Calculated properties

[hybrid DFT (HSE06)] trigonal CdGa2HfO6 (P-3m1), (11-20)-oriented surface, 3.4-Å-thick slab: computed electronic band gap = 4.05 eV
[DD-RSH-CAM] Li2TlBiCl6 (R-3), Zn substituting for Li, 1 in 6: computed gap between the highest occupied and lowest unoccupied levels = 3.014 eV, net μ_spin per cell = 1 Bohr magnetons, maximum local spin moment = 0.404 Bohr magnetons
[r2SCAN+SOC] Cd5Zn2Se3Te4 (P1), Mg substituting for Cd (site 5 of 5), 1 in 10 (remark: doubtful: it includes the strain energy of another functional's geometry): substitution energy = -1.18 eV
[DFT (r2SCAN)] tetragonal HfPd2Ag (P4/mmm), (110)-oriented surface, 9.6-Å-thick slab: surface energy σ = 1.46 J m-2
[DFT (r2SCAN)] IrRhCoAl3 (Pmm2), neutral Ir vacancy (next to 8 Al, 2 Co and 4 Ir), 48-atom cell, from the pure elements (remark: doubtful: it includes the strain energy of another functional's geometry): E_form = 1.77 eV
[rVV10] Bi2Te3-type In2Te3 (R-3m), Sb incorporated on the In sublattice (Sb(In)), 1 in every 14 substituted: substitution energy = 0.29 eV
[DFT-PBEsol] Au2Ag7Sn3 (Amm2), Hg substituting for Au, 1 in 6 (remark: doubtful): electronic density of states near the Fermi level (within about 0.4 eV) = 0.322 states/eV per atom
[r2SCAN+rVV10] trigonal MnCr2O8 (P-3), two-dimensional (2D) nanosheet, 2 layers thick: maximum local spin moment = 2.518 Bohr magnetons
[DFT (r2SCAN)] monoclinic V2Fe3S4 (Cm) (remark: doubtful): net spin moment = 0.71 μ_B/atom
[DFT-PBEsol] monoclinic Nb4Co3Ir (Pm) (remark: doubtful: it relaxed to a cell whose proportions differ from the given one's by over 8%): computed electronic band gap = 0.00 eV
[DFT-PBEsol] monoclinic AuSn4Sb (C2/c), (010)-oriented surface, 8.7-Å-thick slab (remark: doubtful): electronic density of states near the Fermi level (within about 0.2 eV) = 0.547 states/eV per atom
[hybrid DFT (HSE06)] β-CaB2H8 (P42/m), Ge incorporated on the B sublattice (Ge(B)), 1 in every 8 substituted: computed widest gap in the density of states around EF = 3.807 eV, computed gap between the highest occupied and lowest unoccupied levels = 1.533 eV, net μ_spin per cell = 1 Bohr magnetons, maximum local spin moment = 0.128 Bohr magnetons
[WC] SnGe2Si9 (Cm), Bi substituting for Sn, 1 in 4 (remark: doubtful: it includes the strain energy of another functional's geometry): substitution energy = 1.04 eV
[DFT-PBEsol] orthorhombic Sr2LaF8 (Immm), (001)-oriented surface, 6.1-Å-thick slab: electronic density of states near the Fermi level (within about 0.2 eV) = 0.997 states/eV per atom
[PET-OMAD-S (machine-learned potential)] orthorhombic CsPbI3 (Cmcm): ΔEf = -1.16 eV per atom [experiment: CsPbI3 (Pnma): formation enthalpy -538.9 kJ/mol (solution calorimetry in DMSO)]
[rVV10] MoNCl3 (P-1), sheet, 2 layers: ionization potential = 7.73 eV